Calculated properties

[PBEsol] Cd2HgZn3Se3Te3 (P31m): heat of formation = -0.4 eV atom⁻¹
[PBEsol] KCrS2 (R-3m): net magnetic moment μ = 0.8 Bohr magnetons per atom
[PBEsol] ordered Hf0.5Zr0.25Ti0.25O2 (#21): volume = 13 A^3/atom
[rVV10] GeSb2Te4 (GST124) (#160), two-dimensional crystal, number of layers: 2 (remark: doubtful): work function φ = 4.4 eV
[PBE] GaNbO4 (gallium niobate) (#65), (010) surface, 6.7 Å slab: ionization potential = 7.4 eV
[PBE+D3(BJ)] 2H-tin disulfide, two-dimensional crystal, number of layers: 5: cleavage energy = 0.3 J/m^2
[PBEsol] La3Pd2 (#148): heat of formation = -0.6 eV atom⁻¹
[r2SCAN] ordered Ba0.5Sr0.5F2 (#129), (100) surface, 8.4 Å slab: electron affinity = 0.5 eV
[PBEsol] ScAl2Ru3 (P-3m1): electronic density of states near the Fermi level (within about 0.4 eV) = 0.859 states/eV per atom
[TPSS] anti-CdCl2-type caesium oxide (#166), (11-20) surface, 14.4 Å slab: ionization potential = 2.1 eV
[PET-OMAD-S (machine-learned potential)] ordered CaGeSe1.5Te1.5 (#8): heat of formation = -0.7 eV atom⁻¹
[PBEsol] ordered Sc0.75Al0.25N (#221), neutral N monovacancy (next to 6 Sc), simulation box of 32 atoms: average outward displacement of the defect's nearest neighbors = 0.057 Å, max. displacement of host atoms = 0.057 Å
[r2SCAN] wurtzite AlN (P63mc), (10-10) surface, 8.1 Å film (remark: doubtful: it includes the strain energy of another functional's geometry): specific surface energy = 2.4 J/m^2
[PBE] BaTaAu4Al4 (#99), neutral Au monovacancy (site 1 of 3), simulation box of 30 atoms: average outward displacement of the defect's nearest neighbors = -0.550 Å, max. displacement of host atoms = 1.015 Å
[HSE06@PBE] zinc-blende Si0.5Ge0.5 (#216), (110) surface, hydrogen-terminated film, 7.9 Å thick: electron affinity = 3.1 eV
[PBE] Mn2NiO3 (#164): lattice parameter a = 3.121 Å, unit cell dimension c = 7.290 Å
[PBE+D3(BJ)] Ga4N3Cl3 (Cm), sheet, 2 layers: cleavage energy = 0.3 J/m^2
[PBE] ScInSiGeO7 (#1), N substituting for O (site 2 of 7), 1/21 substitution: substitutional energy = 4.8 eV
[PBE] L10 PtZn (P4/mmm), (110) surface, 12.2 Å film (remark: doubtful): electronic density of states near the Fermi level (within about 0.2 eV) = 0.255 states/eV per atom
[PBEsol] HfTi2N3 (#164), neutral Hf monovacancy, 48-atom simulation cell, with respect to the elemental phases (remark: doubtful): ΔEf = 3.0 eV
[PBE] Ti3Co3GeSi2 (P-62m) (remark: doubtful: it includes the strain energy of another functional's geometry): heat of formation = -0.7 eV atom⁻¹
[PBE+D3(BJ)] HfNI (R-3m), sheet, 2 layers: avg. NN distance rNN = 2.443 Å, vertical height h between the lowest and highest atoms = 17.33 Å, mean interlayer spacing ⟨d⟩ = 10.40 Å
[PBEsol] NbSSe, Te substituting for Se in a sheet, 1/12 substitution: lattice parameter a = 3.363 Å, vertical height h between the lowest and highest atoms = 3.553 Å, avg. dopant–NN distance (3 neighbors) = 2.789 Å, relative change in area per atom = 0.330 %
[LDA] chalcopyrite copper gallium diselenide (#122), (110) surface, 6.0 Å slab: electron affinity = 4.7 eV; vs observed: CuGaSe2 (I-42d): electron affinity 4 eV
[PBEsol+D3(BJ)] zinc-blende AlAs (F-43m), neutral Al vacancy, 32-atom cell (remark: doubtful: the moment doesn't fit the electron count, so bands are partly filled on this k-mesh): calculated maximum gap around the Fermi energy = 1.096 eV, calculated energy of the lowest unoccupied state relative to the highest occupied state = 0.000 eV; vs observed: undoped AlAs (F-43m): band gap 2.16 eV
[PBEsol] Hf2NbN3 (Immm), (001) surface, 19.0 Å film: electronic density of states near the Fermi level (within about 0.2 eV) = 0.416 states/eV per atom
[PET-OMat-S (machine-learned potential)] Mn2SSe (P3m1) (remark: not the ground state): incompressibility = 51 GPa
[PBE] NbGaC2 (P-3m1), (11-20) surface, 3.5 Å film: electron affinity = 4.5 eV
[rev-vdW-DF2] Cd3S2Te (P-3m1), (11-20) surface, 6.0 Å film (remark: doubtful: it includes the strain energy of another functional's geometry): specific surface energy = 0.7 J/m^2
[PBEsol] TiO2 (titanium dioxide) (#152), (10-11) surface, 3.9 Å slab: specific surface energy = 0.5 J/m^2; vs observed: TiO2 (rutile, P42/mnm): mean surface energy 2.2 J/m² (anhydrous surface)
[PBEsol] Na3Ba2SrP3 (Amm2): average distance from Ba to its 11 nearest neighbors = 3.451 Å
[PET-MAD-S 1.6 (machine-learned potential)] PtIr2Au3 (#99): volume = 16 A^3/atom